First-principles data

compound & symmetry & system & experimental value & functional & remark & result \\
\hline
Pd4Au3 & - & (001) film, about 10 Å thick ({110} on the underlying cubic axes) & - & DFT-HSE06 & - & DOS within ~0.2 eV of E_F 0.451 states/eV per atom \\
LaAuSTe & Pbcm, no. 57 & As_S, substitution level 1/8 & - & DFT-PBEsol & - & substitution energy E_sub 2.02 eV \\
Y2Ni4Ga3Si & P-4m2 & neutral Ni vacancy (site 2 of 3), 30-atom cell & - & DFT-r2SCAN & - & average nearest-neighbor outward relaxation at the defect site -0.192 angstrom; largest displacement magnitude among host-lattice atoms 0.257 angstrom \\
ZrHf2SeS5 & Cm, no. 8 & - & - & r2SCAN+D3(BJ) & - & atomic volume 22.9 Å³ per atom \\
chalcopyrite magnesium silicon arsenide & - & - & band gap 1.83 eV & DFT-PBEsol & - & calculated max. energy gap near E_F 1.064 eV; calculated E_gap (HOMO-LUMO) 1.064 eV \\
Ca3FeN3 & Cmcm & (001) surface, 9.9 Å film & - & DFT-r2SCAN & - & ionization potential 3.01 eV \\
C2N2H5Cl & Cmc21 & - & - & HISS & - & calculated direct band gap 7.416 eV \\
Fe2CoPd3 (110) surface & P4/mmm, no. 123 & slab thickness = 11.2 Å & - & DFT-PBEsol & - & net magnetic moment μ 1.50 Bohr magnetons per atom \\
Y2Ir4CuP3 & P-4m2 & neutral Cu vacancy, 40-atom cell & - & DFT-r2SCAN & - & average nearest-neighbor outward relaxation at the defect site -0.144 angstrom; largest displacement magnitude among host-lattice atoms 0.145 angstrom \\
Fe2NiGa & P4/mmm, no. 123 & Pt_Ni, dopant: Pt, 12.5% & - & DFT-PBEsol & - & DOS within ~0.4 eV of E_F 0.772 states/eV per atom; spin polarization around the Fermi energy -45.24 %; total spin moment m_s of the cell 39.29 μ_B; largest on-site spin moment 2.424 μ_B \\
K2PtCl6-type K2RuBr6 & - & S_Br, substitution level 1/24 & - & DFT-r2SCAN & doubtful: the cells may be in different spin or electronic states, so their differences needn't come from the stated change & substitution energy E_sub 1.11 eV \\
HfRuGa5 & P4/mmm, no. 123 & - & - & DFT-HSE06 & - & DOS within ~0.4 eV of E_F 0.287 states/eV per atom \\
ScInN2 & R3m & O substituting for N (site 2 of 8), 1 in 24 & - & DFT-HSE06 & - & calculated E_gap (HOMO-LUMO) 0.000 eV \\
Zr3Pd12In & P4/mmm, no. 123 & V_Zr^{0} (site 1 of 2), supercell of 32 atoms & - & r2SCAN+SOC & - & DOS within ~0.4 eV of E_F 0.537 states/eV per atom \\
NaNpCO5 & Pmn21, no. 31 & - & - & DFT-r2SCAN & - & calculated band-gap energy 1.74 eV \\
AsS2 & C2, no. 5 & 2D form, 3L & - & optB88-vdW & - & ionization potential 5.78 eV \\